How well do first-principles methods describe C20H24 (R-3)?

### Volume
| source | value | notes |
|---|---|---|
| r2SCAN+rVV10 | 8.72 Å³/atom | calculated |
| experiment | 9.35 Å³/atom | 90 K, diffraction |